We ran HSE06 hybrid DFT on cadmium metaarsenate (P-31m, trigonal) (under 6 GPa pressure) and found that its calculated bandgap energy is 4.01 eV. When CuAg$_3$I$_4$ (P-43m, cubic) is calculated with GGA-PBEsol (remark: doubtful), the low-frequency dielectric constant is 7.5. When cubic CsGeBr3 (Pm-3m) (on the lattice of CsCdBr3) is calculated with GGA-PBE, the harmonic average of the effective mass of holes over crystal directions is 0.081 m0. We ran GGA-PBEsol on PbSiGe$_2$ (P-4m2, tetragonal) (remark: without LO-TO splitting) and found that its highest-frequency Γ mode without LO–TO splitting is 349 1/cm. When BN (phase not stated) is measured, the band gap is 6.4 eV (300 K, indirect). We ran GW (G₀W₀@PBE) on boron nitride (P6$_3$/mmc, hexagonal) and found that its calculated bandgap energy is 2.01 eV. As measured, BaS (rock salt, Fm-3m) at ambient pressure has a band gap of 3.78 eV (indirect). When rock-salt BaS (Fm-3m) (at 1 GPa) is calculated with GW (G₀W₀@PBE), the calculated bandgap energy is 3.45 eV. When ordered Cd$_{0.5}$Mg$_{0.5}$S (P3m1, trigonal) is calculated with GGA-PBEsol, the effective mass of electrons is 0.19 m0. When CoAuAl$_2$ (Fm-3m, cubic) is calculated with EAM (force field), the second-order elastic constant C$_{11}$ is 15.68 GPa, the second-order elastic constant C$_{12}$ is 72.67 GPa and the second-order elastic constant C$_{44}$ is 32.19 GPa. As measured, unstrained BP (F-43m) has a volume of 11.68 Å³/atom (diffraction). We ran WC on wurtzite BP (P63mc) (-2.4% biaxial strain in the (11-20) plane) and found that its mean atomic volume is 11.1 Å³/atom. When B$_2$AsN (P-4m2, tetragonal) is calculated with r2SCAN meta-GGA (remark: doubtful), the ΔE$_f$ is 0.02 eV/atom. We ran HSE06 hybrid DFT on 2H delafossite AlAuO$_2$ and found that its calculated direct band gap is 2.702 eV. When ordered Ge$_{0.75}$Si$_{0.25}$ (P3m1, trigonal) (biaxially strained by -3% in the (0001) plane) is calculated with Tersoff (force field), the mean atomic volume is 20.9 Å³/atom.